Simulation summary

| Formula | Symmetry | Case | Functional | Average volume per atom [A^3/atom] | experiment |
|---|---|---|---|---|---|
| O5 Sn1 W1 | Pmc2_1 | +1% biaxial strain parallel to (100) | PBE | 16.9 | - |
| ordered HgTe0.25Se0.75 | P-43m | - | PBEsol | 30.4 | - |
| Co1 Ni6 Pd1 | R-3m | - | SevenNet-l3i5 (machine-learned potential) | 11.5 | - |
| HfTaC2 | R-3m | - | MACE-MPA-0 (machine-learned potential) | 11.8 | - |
| Au1 Bi1 Ni2 | Fm-3m | - | BLYP | 17.6 | - |
| Ir1 Ru1 Si4 | R-3m | under an applied pressure of 2.5 GPa | PET-OMAD-S (machine-learned potential) | 14.7 | - |
| Co1 Ni1 Si2 | P2_1 | - | PBE | 11.1 | - |
| As2 Co2 Ir1 Ni1 | P-62m | -1% biaxial strain parallel to (0001) | MACE-MPA-0 (machine-learned potential) | 13.2 | - |
| Ba3HfZr2O9 | Cmmm | - | MACE-MPA-0 (machine-learned potential) | 15.2 | - |
| H4 Pt1 Rb2 | I4/mmm | - | MACE-MPA-0 (machine-learned potential) | 21.0 | - |
| Ga1 In1 Te3 | C2/m | - | PBEsol | 30.5 | - |
| Be1 Cd1 S1 Se1 | Pmm2 | - | PBEsol | 20.4 | - |
| A15 Ta3Au | Pm-3n | +3% biaxial strain parallel to (110) | PBEsol | 17.9 | unstrained Ta3Au (Pm-3n): volume 17.78 Å³/atom (diffraction) |
| Pt1 Si4 Ti3 | Pm | under uniaxial strain of -3% in the [001] direction | MACE-MPA-0 (machine-learned potential) | 14.5 | - |
| LaLuO3 | P3m1 | - | PBE | 14.9 | - |
| K2PtCl6-type Rb2MoCl6 | - | - | r2SCAN | 28.0 | - |